{"compound": "ZnRh2Ti", "space_group": "P4/mmm", "method": "DFT (r2SCAN)", "theoretical band gap [eV]": 0.00}
{"compound": "ScFe2MoN", "space_group": "P4/mmm", "method": "DFT (LDA)", "remark": "not the ground state; doubtful: it includes the strain energy of another functional's geometry", "formation energy [eV/atom]": -0.43}
{"compound": "orthorhombic perovskite InYO3", "method": "DSH+SOC", "theoretical band gap [eV]": 5.42, "experiment": "InYO3 (P63cm): band gap 3.8 eV (powder, diffuse reflectance edge)"}
{"compound": "WTaAs2", "space_group": "Imm2", "system": "with the lattice vectors of TaNbAs2", "method": "DFT (LDA)", "density of states within about 0.2 eV of the Fermi level [states/eV per atom]": 0.384, "mean Fermi velocity [10⁵ m/s]": 4.698}
{"compound": "Cu2IrZn", "space_group": "P4/mmm", "method": "DFT (PBEsol)", "density of states within about 0.2 eV of the Fermi level [states/eV per atom]": 0.494, "mean Fermi velocity [10⁵ m/s]": 4.961}
{"compound": "D03 Fe3Ge", "system": "+2% (110) biaxial strain", "method": "DFT (r2SCAN)", "density [g/cm³]": 8.233, "mean distance to the nearest neighbour [Å]": 2.472, "shortest distance from Fe to its first shell of neighbours [Å]": 2.472, "longest distance from Fe to its first shell of neighbours [Å]": 2.541, "strain normal to the (110) plane [%]": -2.148}
{"compound": "AgCd", "space_group": "I41/amd", "method": "MACE-MPA-0 (machine-learned potential)", "volume [Å³/atom]": 19.5, "experiment": "AgCd (Pm-3m): volume 18.46 Å³/atom (diffraction)"}
{"compound": "Zn2SnSiSbP3", "space_group": "P1", "method": "DFT (r2SCAN)", "formation energy [eV/atom]": -0.22}
{"compound": "ordered In0.25Al0.75P0.75Sb0.25", "space_group": "Amm2", "method": "DFT (PBEsol)", "elastic Debye temperature [K]": 355.5}
{"compound": "RbInF2Cl2", "space_group": "P4/mmm", "method": "DFT (PBEsol)", "static dielectric constant": 8.1}
{"compound": "ordered SnS0.25Se0.25Te0.5", "space_group": "R-3m", "system": "with the lattice vectors of Pb4SSeTe2", "method": "DFT (LDA)", "lowest optical phonon at the zone centre (negative if imaginary) [cm⁻¹]": -65.75}
{"compound": "K2CsI3", "space_group": "P-3m1", "method": "PET-OMat-S (machine-learned potential)", "bulk modulus [GPa]": 10}
{"compound": "Pb4MgTe4Se", "space_group": "C2/m", "method": "PET-OMAD-S (machine-learned potential)", "bulk modulus [GPa]": 43}
{"compound": "Al6InP4Sb3", "space_group": "Cm", "method": "TASK", "remark": "doubtful", "hole mass (harmonic mean over directions) [m_e]": 0.363}
{"compound": "CuLuSi", "space_group": "P63mc", "system": "(0001) biaxial strain, ε∥ = +3%, ε⊥ = 0", "method": "hybrid DFT (HSE06)", "remark": "without LO-TO splitting", "highest zone-center phonon [cm-1]": 278}
{"compound": "InRb2CsBr3Cl", "space_group": "Pm", "method": "DFT (r2SCAN)", "volume [Å³/atom]": 41.0}